Calculated properties

Calculations on As3 Ga5 In1 Sb3 (P3m1, No. 156) with HSE06 yield a mean atomic volume of 26.7 Å³ per atom.
Calculations on half-Heusler titanium cobalt antimonide (F4̄3m, No. 216) (-0.75% biaxial strain in the (001) plane) with PBEsol yield a mean atomic volume of 16.2 Å³ per atom.
Calculations on As6 Ga1 Hf4 Pb1 (I4̄2m, No. 121) with LDA yield a mean atomic volume of 18.8 Å³ per atom.
Calculations on Al1 Cl6 Cs2 Li1 (Fm3̄m, No. 225) (at 1.5 GPa) with PBEsol yield a mean atomic volume of 23.6 Å³ per atom.
Calculations on Be1 Cd4 Mg1 Se2 Te4 (C2, No. 5) (-1% uniaxial strain along [010]) with PBEsol yield a mean atomic volume of 29.4 Å³ per atom.
Measurements on unstrained GeS (Pnma) find a volume of 20.48 Å³/atom (diffraction). Calculations on GeS (germanium monosulfide) (P3m1, No. 156) (+1% biaxial strain in the (0001) plane) with r2SCAN+rVV10 yield a mean atomic volume of 23.8 Å³ per atom.
With rigid-ion Morse (force field), we obtain for Mg1 O6 Sc2 Sn1 (R3, No. 146) (at 8 GPa) a mean atomic volume of 11.1 Å³ per atom.
With HSE06, we obtain for Al1 As2 In3 Sb2 (C2, No. 5) a mean atomic volume of 30.0 Å³ per atom.
As measured, FeAl (Pm-3m) has a volume of 12.32 Å³/atom (diffraction). With optB86b-vdW, we obtain for CsCl-type iron monoaluminide (remark: doubtful: the cell isn't fully relaxed) a mean atomic volume of 11.6 Å³ per atom.
With HSE06, we obtain for Au1 Cl3 Na4 (Pm3̄m, No. 221) a mean atomic volume of 24.3 Å³ per atom.
With PBEsol, we obtain for Mg1 Pb1 Sn1 Te4 Zn1 (P2/m, No. 10) a mean atomic volume of 28.1 Å³ per atom.
Calculations on Fe1 Mn1 Ni4 Pt4 (P2/m, No. 10) with SevenNet-0 (machine-learned potential) (remark: not the ground state) yield a mean atomic volume of 13.4 Å³ per atom.
With r2SCAN, we obtain for Pb3 S2 Se1 (C2/c, No. 15) (-1.6% biaxial strain in the (001) plane) a mean atomic volume of 27.2 Å³ per atom.
With r2SCAN+rVV10, we obtain for Fe1 Na1 O6 Pb2 (R3, No. 146) a mean atomic volume of 12.7 Å³ per atom.
When unstrained Nb1 Pt3 (P21/m) is measured, the volume is 15.35 Å³/atom (diffraction). Calculations on Nb1 Pt3 (Pm3̄m, No. 221) (+0.5% biaxial strain in the (001) plane) with BEEF-vdW yield a mean atomic volume of 16.2 Å³ per atom.
Calculations on Au1 Cu1 Zr2 (Cmmm, No. 65) with r2SCAN+rVV10 yield a mean atomic volume of 18.3 Å³ per atom.
With rVV10, we obtain for As1 S1 Si1 (P1̄, No. 2) (-1.2% uniaxial strain along [100]) a mean atomic volume of 23.7 Å³ per atom.
With PET-OMat-S (machine-learned potential), we obtain for Co2 Cu1 Ti3 (P3̄m1, No. 164) a mean atomic volume of 13.5 Å³ per atom.
With GAM, we obtain for Al1 As2 Ga4 Sb3 (Cm, No. 8) a mean atomic volume of 28.6 Å³ per atom.
Calculations on GeTe₂ (germanium ditelluride) (I4/mcm, No. 140) with r2SCAN yield a mean atomic volume of 28.3 Å³ per atom.
Calculations on In4AlP4As (Imm2) (-1.5% biaxial strain in the (010) plane) with HSE06 yield a mean atomic volume of 24.6 Å³ per atom.
With PBEsol, we obtain for CsO2Cl (Cmcm) a mean atomic volume of 22.8 Å³ per atom.
Calculations on C1 Ge6 Si1 (R3m, No. 160) (-0.5% uniaxial strain along [0001]) with MACE-MPA-0 (machine-learned potential) yield a mean atomic volume of 20.1 Å³ per atom.
Experimentally, Ag2CO3 (P21/m) has a volume of 12.57 Å³/atom (diffraction). Calculations on monoclinic silver carbonate with PBEsol yield a mean atomic volume of 12.3 Å³ per atom.
Calculations on Co1 Cu4 Ta1 (F4̄3m, No. 216) with r2SCAN (remark: doubtful: a missing or small moment may come from starting with too little spin, or none) yield a mean atomic volume of 12.2 Å³ per atom.
Calculations on ScPdSi (P-6m2) with vdW-DF3-opt1 yield a mean atomic volume of 16.3 Å³ per atom.
With PBEsol, we obtain for B6 P1 Sb5 (P31m, No. 157) a mean atomic volume of 16.6 Å³ per atom.
Calculations on Mo1 Ta2 W4 (R3̄m, No. 166) with SOGGA yield a mean atomic volume of 16.0 Å³ per atom.
Calculations on Ag1 Ga7 (Fm3̄m, No. 225) with HSE12 yield a mean atomic volume of 18.1 Å³ per atom.
Calculations on Y4Se3STe2 (C2) with PBEsol yield a mean atomic volume of 30.4 Å³ per atom.
Calculations on Al3 Pt2 Rh1 (P4/mmm, No. 123) with HSE06 yield a mean atomic volume of 14.0 Å³ per atom.
With MEAM (force field), we obtain for L12 Ni₃Co (Pm3̄m, No. 221) (+0.8% biaxial strain in the (001) plane) a mean atomic volume of 11.1 Å³ per atom.